DFT results

Compound  Space group  System  Functional  Remark  Result  experiment
(100)-oriented calcium metagermanate perovskite surface  Pnma, no. 62  8.0 Å film  vdW-DF3-opt2  -  VBM depth below vacuum 6.49 eV  -
Co₂NiCu  P3m1, no. 156  point defect V_Co[0] (next to 9 Co and 3 Ni), 36-atom cell, from the pure elements  MACE-MPA-0 (machine-learned potential)  -  ΔEf 1.63 eV  -
(100)-oriented AgCu₂Al₂ surface  P4/mbm, no. 127  3.6 Å film  hybrid DFT (HSE06)  doubtful: it includes the strain energy of another functional's geometry  surface energy per unit area 1.04 J/m2  -
Ag₅PO₄Se  P4/nmm, no. 129  point defect Sn_P, 1 in 4  hybrid DFT (HSE06)  doubtful: it includes the strain energy of another functional's geometry  substitution energy E_sub 6.68 eV  -
MoNbAs₃  C2/m, no. 12  point defect Ge_As (next to 3 Mo and 1 Nb), 1 in 18  DFT (r2SCAN)  -  density of states within about 0.4 eV of the Fermi energy 0.445 states/eV per atom  -
MoOI₃Cl  Cm, no. 8  -  r²SCAN+rVV10  -  volume 28.6 Å³ per atom  -
α-PbO2-type germania  Pbcn, no. 60  point defect Cu_Ge, 1 in 8  DFT (r2SCAN)  -  total spin magnetic moment of the cell 1.024 μ_B; maximum atom-resolved spin moment 0.675 μ_B  -
(112̄0)-oriented ZnInAsSe surface  R3m, no. 160  8.3 Å film  hybrid DFT (HSE06)  -  surface energy per unit area 0.41 J/m2  -
(001)-oriented CsInBr₂ surface  C2/c, no. 15  13.3 Å film  DFT (PBEsol)  -  VBM depth below vacuum 4.46 eV  -
Fe4ZnGa  C2/m  (010) surface, 4.0 Å film  optB88-vdW  -  work function Φ 4.51 eV  -
scheelite-type LuVO4  I41/a  Sr substituting for Lu, 1 in 4  DFT (PBEsol)  -  total spin magnetic moment of the cell 0.978 μ_B; maximum atom-resolved spin moment 0.107 μ_B  -
In₃S₄  I4₁/amd, no. 141  point defect Fe_In (4-fold site), 1 in 12  DFT (LDA)  -  density of states within about 0.4 eV of the Fermi energy 0.334 states/eV per atom; spin polarisation in the vicinity of the Fermi level -37.88 %; total spin magnetic moment of the cell 2.905 μ_B; maximum atom-resolved spin moment 3.159 μ_B  -
bismuth tantalate (BiTaO₄)  P1̄, no. 2  point defect Ru_Ta (site 1 of 2), 1 in 4  DFT (LDA)  doubtful  calculated max. energy gap near EF 1.077 eV  undoped BiTaO4 (P-1): band gap = 3.06 eV (powder, UV-vis diffuse reflectance)
(110)-oriented Y₄ScCu₅ surface  P4/mmm, no. 123  4.8 Å film  DFT (PBEsol)  -  surface energy per unit area 1.20 J/m2  -
Ti₆CrIr₅  Cmmm, no. 65  -  HSEsol  -  density of states within about 0.4 eV of the Fermi energy 0.527 states/eV per atom  -
NiPt3Cu12  Im-3m  -  BEEF-vdW  doubtful: it includes the strain energy of another functional's geometry  E_mix (ref. PtCu₃ and NiCu₃, both Pm3̄m) 4.528 meV per atom  -